| Crystal | Symmetry | System | Method | Computed band-gap energy [eV] | lab value |
|---|---|---|---|---|---|
| LaCdPO | R-3m | on the lattice of LaZnPO | GGA-PBEsol | 1.2 | - |
| Ga4Al3SbAs6 | R3m, No. 160 | - | HSE | 0.7 | - |
| Cs4RbAuO2S | P4/mmm, No. 123 | - | RS-DDH | 3.3 | - |
| Ba2ULi2S5 | C2/m, No. 12 | - | HSE | 1.7 | - |
| NbPt3S8 | C2/m | - | SOGGA | 0.0 | - |
| montroydite (HgO) | - | -1.6% biaxial strain in the (010) plane | r2SCAN+D3(BJ) | 1.5 | unstrained HgO (Pnma): band gap 2.19 eV (powder, photoconductivity) |
| Na2H4ScO4Cl | P4/nmm, No. 129 | - | DD-r2SCANH | 8.5 | - |
| Y2Ir6B | Fm-3m | +1% biaxial strain in the (001) plane | HSE | 0.0 | - |